Lattice constant c, by material and method

3R-ZrCl2 (R3m)
- expt.: 19.378 Å (3-layer polytype, single crystal, single-crystal X-ray diffraction)
- expt.: 19.38 Å (diffraction)
- calculated, r2SCAN: 20.22 Å
- calculated, PBEsol: 20.64 Å
- calculated, LDA: 18.88 Å
- calculated, PBE0: 22.31 Å
- calculated, PBE: 22.53 Å

RbInW2O8 (P-3m1)
- expt.: 7.598 Å (diffraction)
- calculated, r2SCAN: 7.58 Å

BaMnCO3F2 (P63/m)
- expt.: 9.919 Å (diffraction)
- calculated, HSE06: 10.01 Å
- calculated, r2SCAN: 9.83 Å

LaAlSi (I41md)
- expt.: 14.664 Å (single crystal, 150 K, single-crystal X-ray diffraction)
- expt.: 14.662 Å (body-centered tetragonal, LaPtGe-type, powder x-ray diffraction)
- calculated, PBE: 14.68 Å
- calculated, LDA: 14.55 Å
- calculated, PBEsol: 14.6 Å
- calculated, r2SCAN: 14.65 Å

BaZn2Ge2 (I4/mmm)
- expt.: 10.555 Å (X-ray diffraction)
- expt.: 10.583 Å (powder, X-ray diffraction)
- calculated, PBEsol: 10.34 Å

Ba3W2O9 (R-3c)
- expt.: 13.96 Å (diffraction)
- expt.: 13.973 Å (Cs3Tl2Cl9 type, neutron powder diffraction)
- expt.: 13.968 Å (diffraction)
- calculated, r2SCAN: 13.99 Å
- calculated, HSE06: 14.08 Å
- calculated, LDA: 13.69 Å
- calculated, PBEsol: 13.88 Å

hexagonal Sc3In
- expt.: 5.18 Å (X-ray diffraction)
- expt.: 5.183 Å (diffraction)
- calculated, PBE: 5.198 Å
- calculated, rVV10: 5.211 Å
- calculated, rev-vdW-DF2: 5.173 Å
- calculated, HSE06: 5.237 Å
- calculated, LDA: 5.067 Å

SmCo9Si2 (I41/amd)
- expt.: 6.304 Å (diffraction)
- calculated, PBE: 6.288 Å